Computed values

Within G0W0 and the Bethe-Salpeter equation, for the lowest exciton, which may be dark or indirect, Cs$_{2}$In$_{2}$O$_{16}$Te$_{6}$ in P$\bar{1}$ (with r2SCAN cell and atomic positions) is found to have a calculated E$_{g}$,opt of 4.31 eV.
Experiment gives Mg3N4SiSr (I41/a) a band gap of 3.9 eV (approximate). Mg$_{3}$N$_{4}$SiSr in I4$_{1}$/a (with r2SCAN cell and atomic positions) was studied in G0W0 and the Bethe-Salpeter equation, for the lowest exciton, which may be dark or indirect (remark: estimated for the indirect exciton, with the direct one at 4.36 eV), where its calculated E$_{g}$,opt equals 4.02 eV.
ScF3 in Pm-3m (on the r2SCAN structure) was studied in r2SCAN with independent particles and HSE06's gap, where absorption reaches 1 per μm (remark: by direct transitions alone, 0.51 eV above the indirect gap), where its calculated E$_{g}$,opt equals 9.31 eV.
SrZrO3 in Pnma (on the r2SCAN structure) was studied in G0W0 and the Bethe-Salpeter equation, for the lowest exciton, which may be dark or indirect, where its calculated E$_{g}$,opt equals 5.33 eV.
In experiments on Al2BeO4 (Pnma), the band gap is 9.0 eV (approximate value). Within G0W0 and the Bethe-Salpeter equation, for the lowest exciton, which may be dark or indirect, Al$_{2}$BeO$_{4}$ in Pnma (with r2SCAN cell and atomic positions) is found to have a calculated E$_{g}$,opt of 9.43 eV.
In the lab, F2Zn (P42/mnm) shows a band gap of 7.0 eV. rutile-type F$_{2}$Zn (with r2SCAN cell and atomic positions) was studied in r2SCAN with independent particles and r2SCAN's gap, where absorption reaches 1 per μm, where its calculated E$_{g}$,opt equals 5.53 eV.
Measurements on Cs2Ge3MgSe8 (P212121) find a band gap of 2.04 eV (orthorhombic). Cs$_{2}$Ge$_{3}$MgSe$_{8}$ in P2$_{1}$2$_{1}$2$_{1}$ (structure from r2SCAN with the rVV10 vdW correction) was studied in r2SCAN+rVV10 with independent particles and HSE06's gap, where absorption reaches 1 per μm, where its calculated E$_{g}$,opt equals 2.61 eV.
Within r2SCAN with independent particles and HSE06's gap, where absorption reaches 1 per μm, LiGdF4 in I41/a (on the r2SCAN structure) is found to have a calculated E$_{g}$,opt of 10.07 eV.
Experimentally, MnO3Tb (Pnma) has a smallest direct gap of 1.7 eV (single crystal, 295 K, ellipsometry). Within r2SCAN+U with independent particles and HSE06's gap, where absorption reaches 1 per μm, MnO$_{3}$Tb in Pnma (DFT+U geometry obtained with the r2SCAN functional) (remark: 4f levels left out) is found to have a calculated E$_{g}$,opt of 2.68 eV.
In experiments on AsZn (Pbca), the band gap is 0.9 eV (diffuse reflectance). Within G0W0 and the Wannier-Mott model, for the lowest exciton, which may be dark or indirect, orthorhombic AsZn (with r2SCAN cell and atomic positions) (remark: estimated for the indirect exciton, with the direct one at 1.32 eV, and with the binding by the Wannier–Mott model) is found to have a calculated E$_{g}$,opt of 0.87 eV.
AsISe in P2$_{1}$/c (structure from r2SCAN with the rVV10 vdW correction) was studied in G0W0 and the Wannier-Mott model, for the lowest exciton, which may be dark or indirect (remark: with the binding by the Wannier–Mott model), where its calculated E$_{g}$,opt equals 2.12 eV.
Experimentally, Bi4Pb7Se13 (C2/m) has an optical gap of 0.23 eV (at an unstated temperature, by diffuse reflectance). Within r2SCAN+rVV10 with independent particles and HSE06's gap, where absorption reaches 1 per μm, Bi$_{4}$Pb$_{7}$Se$_{13}$ in C2/m (structure from r2SCAN with the rVV10 vdW correction) is found to have a calculated E$_{g}$,opt of 1.38 eV.